- vanadium aluminum oxide VAl3O6 [No. 146]: MACE-MPA-0 (machine-learned potential) elastic constant C44 102.6 GPa, polycrystalline Poisson's ratio ν (Hill average) 0.284, longitudinal acoustic velocity (polycrystalline average) 9.440 km s⁻¹, polycrystalline shear wave velocity 5.185 km s⁻¹, elastic Debye temperature θ_D 821.0 K
- hafnium zirconium selenide Hf2ZrSe6 [No. 164], biaxially strained by -2.4% in the (0001) plane: PBE+D3(BJ) (0001) out-of-plane strain 0.928 %
- ordered WHfS1.5Te2.5 [No. 6]: rev-vdW-DF2 formation energy from the elements -0.58 eV atom⁻¹
- defect chalcopyrite In2Te4Zn: r²SCAN orientationally averaged effective hole mass (harmonic average) 0.250 m₀
- ordered SnSi1.5Ge0.5C2 [No. 8], biaxially strained by +3% in the (001) plane: GGA-PBEsol (remark: doubtful: the k-mesh, or the interpolation on it, may be too coarse) density of states N(E) averaged over approximately E_F ± 0.2 eV 0.102 states/eV per atom
- Nb2O5 [Pmmn], +2.25% biaxial strain in the (010) plane, other dimensions held: DFT-LDA orientationally averaged effective hole mass (harmonic average) 2.196 m₀, energy difference ΔE with respect to the unstrained lattice 15.02 meV per atom, average in-plane normal stress (+ tensile, − compressive) 7.729 GPa
- AsCu3Li3P [No. 156]: GGA-PBEsol formation energy from the elements -0.37 eV atom⁻¹
- IK4P [No. 166]: r²SCAN computed direct gap E_g,dir 0.407 eV
- cobalt palladium nickel germanide CoPdNi2Ge4 [No. 6]: GGA-PBEsol computed bandgap 0.00 eV
- yttrium scandium tantalum oxide Y5ScTa2O14 [No. 12]: GGA-PBE (remark: doubtful) conduction-band effective mass 2.32 m₀
- Fe2Mn3O8 [Cmce]: PBE+U maximum local spin moment 4.170 μB
- orthorhombic N2SiZn [No. 33], +3% [010] uniaxial strain: HSE06@PBE computed direct gap E_g,dir 4.767 eV
- ordered Cd0.5Hg0.5CaS2 [No. 156]: r²SCAN elastic Debye temperature θ_D 164.4 K
- Ag-Cu-In compound Ag3CuIn8 [No. 21]: GGA-PBE computed bandgap 0.00 eV
- ordered Sn0.5Ge0.25Si0.25O2 [No. 6], +1.5% (001) biaxial strain, out-of-plane dimension fixed: GW (G0W0 from PBE) computed bandgap 2.82 eV
- ordered Ge0.25Si0.75 [No. 156], +2% (10-10) biaxial strain, out-of-plane dimension fixed: DFT-LDA (remark: without LO-TO splitting) ω_max(Γ) 484 cm^-1; vs observed: Ge0.25Si0.75 (diamond-type random alloy, Fd-3m): highest zone-centre phonon 502 cm⁻¹ (film, 300 K, Raman scattering)
- VTaO4 [I-4m2], -3% biaxial strain in the (110) plane: GGA-PBEsol cell parameter a 3.878 Å, c-axis lattice parameter 9.367 Å, mass density 6.988 g/cm³, nearest-neighbor distance averaged over all atoms 1.967 Å, minimum distance from V to its nearest neighbors 1.970 Å, longest V–X distance (X = first-shell neighbor) 2.029 Å
- Fe [No. 225]: TPSS (remark: doubtful) computed bandgap 0.00 eV; vs observed: Fe (phase not stated): band gap 0 eV (a metal, no gap)
- ordered Cd0.5Hg0.5S [No. 156], -1% [0001] uniaxial strain: PET-MAD-S 1.6 (machine-learned potential) energy difference ΔE with respect to the unstrained lattice 0.493 meV per atom, uniaxial stress (+ tensile, − compressive) -0.586 GPa
- sodium lanthanum vanadium oxide NaLaVO4 [No. 107]: GGA-PBE net magnetic moment μ 0.12 μB per atom
- ordered CaBr0.5I1.5 [No. 156]: SevenNet-l3i5+D3(BJ) (machine-learned potential) lowest zone-centre optic mode frequency (negative when imaginary) 17.05 cm^-1
- CuAu-ordered Ga0.5Al0.5N, -1.5% (110) biaxial strain, out-of-plane dimension fixed: GGA-PBE static dielectric constant ε_0 9.2
- ordered Cd0.5Hg0.5Se0.5Te0.5 [No. 160], biaxially strained by +2% in the (0001) plane: HSE06+D3(BJ) computed direct gap E_g,dir 0.314 eV
- lead titanium selenide PbTiSe3, 2D form: rev-vdW-DF2 nearest-neighbor distance averaged over all atoms 2.666 Å, out-of-plane distance between the outermost atoms 7.709 Å, cell parameter a 3.698 Å, average distance from the Se site to its 3 nearest neighbors 2.656 Å
- ordered WSe1.25Te0.75 [No. 6]: HSE06@PBE computed bandgap 1.26 eV
- Re-Ru compound ReRu9 [No. 187], biaxially strained by -1% in the (0001) plane: DFT-LDA volume 12.9 Å^3/atom
- W-Cu compound W4Cu3 [No. 42]: EAM (force field) (remark: doubtful: it relaxed to a cell whose proportions differ from the given one's by over 8%; without LO-TO splitting) ω_max(Γ) 240 cm^-1
- Fe-W-Sn compound FeWSn2 [No. 4]: PET-OMat-S (machine-learned potential) lowest zone-centre optic mode frequency (negative when imaginary) 21.15 cm^-1
- vanadium tantalum carbide VTaC2 [No. 174]: MACE-MPA-0 (machine-learned potential) polycrystalline shear modulus in the Voigt-Reuss-Hill approximation 45.20 GPa, E_Hill 127.4 GPa, elastic constant C11 254.5 GPa, elastic constant C12 224.5 GPa, elastic constant C13 175.0 GPa, elastic constant C33 498.2 GPa
- lanthanum scandium lutetium oxide LaSc2LuO6 [No. 146]: r2SCAN+D3(BJ)-ATM lowest zone-centre optic mode frequency (negative when imaginary) 110.8 cm^-1
- aluminum titanium niobium oxide AlTiNbO6 [No. 102]: MACE-MPA-0 (machine-learned potential) (remark: without LO-TO splitting) ω_max(Γ) 808 cm^-1
- ordered Cd0.25Zn0.75O [No. 8], biaxially strained by +1.5% in the (001) plane: SevenNet-l3i5 (machine-learned potential) energy difference ΔE with respect to the unstrained lattice 2.713 meV per atom, average in-plane normal stress (+ tensile, − compressive) 2.167 GPa